Within MACE-MPA-0 (machine-learned potential), CsCl-type CdSr is found to have a shear modulus (Hill average) of 16.06 GPa, a Young's modulus (Hill average) of 39.30 GPa, an elastic constant C11 of 39.20 GPa, an elastic constant C12 of 15.98 GPa, an elastic constant C44 of 19.96 GPa and a Poisson's ratio (Hill average) of 0.224.
Within HSE06@PBE, LiBSiO₄ [I-4] ((001) plane strained biaxially by +0.8%) is found to have a calculated smallest direct gap of 8.921 eV.
Within HSE06, ordered Sc₀.₅Al₀.₅N [P-4m2] is found to have a calculated smallest direct gap of 4.265 eV.
Within PBE, ilmenite magnesium titanium trioxide is found to have a formation energy of -2.9 eV per atom. When it is measured, the formation enthalpy is -1576.2 kJ/mol.
Within PBEsol, MoVTaC₂ [R3m] is found to have a resistivity times mean free path, ρλ (in the basal plane) of 8.469 10⁻¹⁶ Ω m², a resistivity times mean free path, ρλ (along c) of 6.970 10⁻¹⁶ Ω m², a Poisson's ratio (Hill average) of 0.281, a longitudinal speed of sound in a polycrystal of 6.798 km/s, a transverse speed of sound in a polycrystal of 3.751 km/s and an elastic Debye temperature of 555.5 K.
Within HSE06, tetragonal lead titanium oxide [P4mm] ((001) plane strained biaxially by -3%) is found to have a calculated smallest direct gap of 3.796 eV.
Zn₂BeS₂Se [P3m1] ((0001) plane strained biaxially by +3%) was studied in PET-OMat-S (machine-learned potential), where its volume equals 20 Å³ per atom.
Within r²SCAN, Hf₂TaN₃ [P-6m2] (lattice parameters set to TaNb₂N₃ values) is found to have a resistivity at 300 K of 37 μΩ cm.
Within MACE-MPA-0 (machine-learned potential), ZrS [P4/nmm] is found to have a volume of 18 Å³ per atom. As measured, it has a volume of 19.88 Å³/atom (diffraction).
IrAl₂Nb [P4/mmm] was studied in r²SCAN, where its calculated band gap equals 0.0 eV.
zinc-blende AlP [F-43m] (-1% biaxial strain in the (001) plane) was studied in PBEsol, where its mean electron effective mass equals 0.32 electron masses.
Within PBEsol, α-calcium metal (at a pressure of 0.5 GPa) is found to have a resistivity at 300 K of 11 μΩ cm. Experiment gives Ca (Fm-3m) at ambient pressure a resistivity of 3.45 μΩ cm (given as electrical conductivity).
Within PBEsol, AlB2-type niobium diboride (+0.5% strain applied along the [0001] axis) is found to have a resistivity at 300 K of 9 μΩ cm. As measured, unstrained NbB2 (AlB2 type, P6/mmm) has a resistivity of 32 μΩ cm (298 K).
CdZnTe2 [P3m1] was studied in PBEsol, where its volume equals 31 Å³ per atom.
Within PBEsol, Cu3VSe4 [P-43m] is found to have a volume of 21 Å³ per atom.
β-cristobalite SiO2 [I-42d] (-3% biaxial strain in the (110) plane) was studied in BKS (force field), where its volume equals 16 Å³ per atom. In the lab, unstrained SiO2 (P3121) shows a volume of 12.58 Å³/atom (diffraction).